LDA predicts that ordered Sn<sub>0.5</sub>Ge<sub>0.5</sub>O (space group P4/nmm) (biaxial ε<sub>∥</sub> = +3%, (001) plane) has a V/N of 15.6 Å3/atom.

PBEsol gives ordered Ge<sub>0.4</sub>Si<sub>0.6</sub> (space group Cm) a V/N of 21.2 Å3/atom.

PBE+U predicts that LiEuP (space group Pnma) has a net magnetic moment μ of 2.33 μB per atom.

PBE gives a 2D sheet of ordered W<sub>0.5</sub>Mo<sub>0.5</sub>O<sub>3</sub> (in-plane ε<sub>xx</sub> = ε<sub>yy</sub> = -1.2%) (remark: doubtful) a minimum first-shell coordination distance d<sub>min</sub> of W of 1.691 Å.

MACE-MPA-0 (machine-learned potential) gives Pt4Au3Ag2Sn3 (space group P-3m1) an elastic stiffness constant C<sub>11</sub> of 148.9 GPa, an elastic stiffness constant C<sub>12</sub> of 112.0 GPa, an elastic stiffness constant C<sub>13</sub> of 78.73 GPa, an elastic stiffness constant C<sub>33</sub> of 64.36 GPa and an elastic stiffness constant C<sub>44</sub> of 3.59 GPa.

EAM (force field) gives tetragonal zirconium trialuminide (pressurized to 15 GPa) a V/N of 16.1 Å3/atom. As measured, ZrAl3 (I4/mmm) at ambient pressure has a volume of 17.34 Å³/atom (diffraction).

r²SCAN predicts that a 2D sheet of MoReS<sub>3</sub>Se (uniaxial ε = +1.5% along the shortest lattice translation) (remark: doubtful) has a work function φ of 4.70 eV.

PBE gives Mg2Zn2Si4P3N5 (space group P1) (-1% uniaxial strain along [100]) a computed direct band gap of 1.886 eV.